First-principles data

formula; space group; case; expt.; method; remark; calculated band gap [eV]
Ag2HgSnSTe3; Cm; -; -; HSE06 hybrid DFT; -; 0.45
naphthalene (C10H8); -; at 1.5 GPa; C10H8 (P21/c) at ambient pressure: band gap = 5.0 eV (lower end of the quoted range of measured gaps); rVV10; -; 2.79
AlCsS2; C2/c, No. 15; -2.25% uniaxial strain along [010]; -; DFT (PBEsol); -; 3.52
NNbO2Pb; P4/mmm, No. 123; at 6 GPa; -; r2SCAN meta-GGA; -; 0.20
CoNiAl; P3m1; -; -; PBEsol+SOC; -; 0.00
Pb5SSe4; I4/m, No. 87; -; -; DFT-LDA; doubtful: the gap is so narrow that the bands may be crossed or inverted; 0.12
Al2PoTe2; Imm2; -; -; HSEsol; -; 1.12
Al4BaO7; C2/c, No. 15; +3.6% uniaxial strain along [001]; -; HSE06 hybrid DFT; -; 5.59
C20H20AsF6O4S12; P-1, No. 2; at 4 GPa; -; PBEsol+D3; -; 0.00
CsScS2; P63/mmc; at 1.5 GPa; -; HSE06 hybrid DFT; -; 2.64
HgPbTe2; Amm2, No. 38; -; -; r2SCAN+rVV10; -; 0.00
B2Fe5; C2/c, No. 15; -; -; r2SCAN meta-GGA; -; 0.00
AlB4Mn2W; Pmmm, No. 47; -; -; DFT-LDA; -; 0.00
MoO6RbTe; P312, No. 149; -; -; PBEsol+DMFT; -; 0.00
Ti2TaC; P63/mmc; -; -; HSE03; -; 0.00
S5V2; P2_1/m, No. 11; +1% uniaxial strain along [010]; -; rMS-RPBEl; -; 0.00